First-principles data

We ran GGA-PBEsol on ZnIn3PSe4 (P1) and found that its mean atomic volume is 26.4 Å3/atom.
When NaIrTe2 (P6_3/mmc) ((0001) in-plane biaxial strain of +0.75%) is calculated with PBE0, the mean atomic volume is 26.2 Å3/atom.
When ordered YRh2Al1.5Ga0.5 (Amm2) is calculated with PET-MAD-S 1.6 (machine-learned potential), the mean atomic volume is 17.7 Å3/atom.
We ran PET-MAD-S 1.6 (machine-learned potential) on Y2LaGaN (P4/mmm) and found that its mean atomic volume is 23.2 Å3/atom.
We ran HSE on CaAl2Se4 (Cccm) and found that its mean atomic volume is 25.4 Å3/atom.
When V4AlMo3 (Fmmm) is calculated with SevenNet-0 (machine-learned potential), the mean atomic volume is 14.7 Å3/atom.
When RuN2 (Pnnm) is calculated with HSE, the mean atomic volume is 8.8 Å3/atom.
When VNbCSn (P-6m2) is calculated with MS-B86bl, the mean atomic volume is 14.5 Å3/atom.
We ran AM05+U on YNi4In (F-43m) and found that its mean atomic volume is 14.0 Å3/atom.
We ran LDA on TaMoN2 (P-6) and found that its mean atomic volume is 10.8 Å3/atom.
When Ba2MgF6 (I4/mmm) ((001) in-plane biaxial strain of -0.75%) is calculated with GGA-PBEsol, the mean atomic volume is 14.5 Å3/atom.
When LaGaSe2 (P2_1) is calculated with HISS+SOC, the mean atomic volume is 25.0 Å3/atom.
When RhCuAl2 (P4/mmm) is calculated with optPBE-vdW, the mean atomic volume is 13.6 Å3/atom.
We ran TM on ordered SrAgP0.5As0.5 (P-6m2) (P = 3 GPa) and found that its mean atomic volume is 22.3 Å3/atom.
When alpha-WO3 (P4/nmm) ((100) in-plane biaxial strain of -1.2%) is calculated with GGA-PBEsol, the mean atomic volume is 13.7 Å3/atom. Experiment gives unstrained WO3 (P4/nmm) a volume of 13.83 Å³/atom (diffraction).
We ran GGA-PBEsol on Ca2NI (P6_3/mmc) (P = 1 GPa) and found that its mean atomic volume is 21.6 Å3/atom.